rock-salt ScSb (Fm-3m), at 4.5 GPa by PBEsol -> volume 23.2 Å³ per atom; vs lab value: ScSb (Fm-3m) at ambient pressure: volume = 25.14 Å³/atom (diffraction)